DFT results

According to r2SCAN, a film with its surfaces parallel to the (110) planes of ScInN2 (slab thickness ca. 9 Å, Miller indices {100} referred to the underlying cubic lattice) has an ionization potential of 3.9 eV.
At the PBEsol level, the (110) surface plane of YScN2 in #123 (film thickness 4.7 Å) shows an ionization potential of 2.8 eV.
According to PBE+D3(BJ), the (010) surface plane of β-NaFeO2-type magnesium silicon nitride (film thickness 9.7 Å) has an ionization potential of 5.6 eV.
According to PBE+D4, a sheet of Si2AsP in Cm (2 layers) (remark: doubtful) has an ionization potential of 5.3 eV.
According to r2SCAN, a two-dimensional structure of Sn3SiS4Se4 (remark: doubtful) has an ionization potential of 6.5 eV.
According to HSE06@PBE, the (11-20) surface plane of PbSb2O6-type calcium metaantimonate (film thickness 5.3 Å) has an ionization potential of 8.6 eV.
According to PBEsol, a film with its surfaces parallel to the (100) planes of hafnium oxide (thickness ≈ 10 Å, Se substituted for the outermost O) has an ionization potential of 5.7 eV.
At the HSE06 level, the (11-20) surface of hexagonal-diamond Ge in P63/mmc (8.0 Å film, hydrogen-capped) shows an ionization potential of 5.1 eV.
At the PBE+D3(BJ) level, a two-dimensional structure of cadmium chloride in #166 (4L) shows an ionization potential of 7.9 eV.
According to LDA, the (100) surface plane of Sn2ZnO3 in #12 (film thickness 8.9 Å) has an ionization potential of 5.2 eV.
According to r2SCAN+D4, a two-dimensional structure of In6TeSe3S2 (remark: doubtful) has an ionization potential of 6.3 eV.
According to PBE, a film with its surfaces parallel to the (001) planes of cesium iodide (thickness ≈ 8 Å, K substituted for the outermost Cs) has an ionization potential of 5.7 eV.
At the HSE06 level, the (001) surface of alpha-cristobalite GeO2 in P41212 (9.1 Å film) shows an ionization potential of 9.3 eV.
According to PBE, the (001) surface plane of NaBiO2 in #15 (film thickness 7.2 Å) has an ionization potential of 4.4 eV.
At the PBEsol level, the (001) surface of diamond cubic Si in Fd-3m (5.4 Å film, hydrogen-capped) shows an ionization potential of 5.4 eV.
According to HSE06, the (11-20) surface plane of MgScGaO4 in #160 (film thickness 8.2 Å) (remark: doubtful: the cells may differ in a second way, such as a distortion that only some of them made, so their differences needn't come from the stated change) has an ionization potential of 6.7 eV.
According to PBEsol, the (100) surface plane of yttrium niobate in #4 (film thickness 10.2 Å) has an ionization potential of 6.8 eV.
According to PBE+D3(BJ), a sheet of BiInSb2Te6 in Cm (2 layers) (remark: doubtful) has an ionization potential of 4.7 eV.
At the HSE06@PBE level, the (10-10) surface of wurtzite MgSe in P63mc (11.0 Å film) shows an ionization potential of 6.9 eV.
At the vdW-DF level, the (010) surface plane of GeSnO4 in #65 (film thickness 10.0 Å) shows an ionization potential of 7.2 eV.
According to PBEsol, the (001) surface plane of MgHf2O5 in #63 (film thickness 15.5 Å) has an ionization potential of 5.4 eV.
According to LAK, a two-dimensional structure of rhombohedral molybdenum disulfide (2L) (remark: doubtful) has an ionization potential of 5.7 eV. Measurements on MoS2 (2H monolayer, P63/mmc) find an ionisation energy of 6.02 eV (monolayer, UPS).
At the PBEsol level, the (010) surface of In4AlP4Sb in Cm (6.3 Å film) shows an ionization potential of 5.1 eV.
According to PBE+D3(BJ), a two-dimensional structure of 1T-tin diselenide (4L) has an ionization potential of 5.8 eV.